First-principles data

Crystal & Space group & System & Method & Remark & Average volume per atom [Å^3/atom] & measured \\
\hline
B2 TiCu & Pm-3m & - & PBEsol & - & 14.1 & TiCu (P4/mmm): volume 14.08 Å³/atom (diffraction) \\
cubic perovskite sodium metaantimonate & - & - & LDA & doubtful & 11.7 & NaSbO3 (R-3): volume 12.92 Å³/atom (diffraction) \\
NbTiSr2O6 & P4/mmm & +0.8% uniaxial deformation along [100] & MACE-MPA-0 (machine-learned potential) & - & 13.0 & - \\
Al2Ga3ScN6 & Cm & - & PBE & - & 11.8 & - \\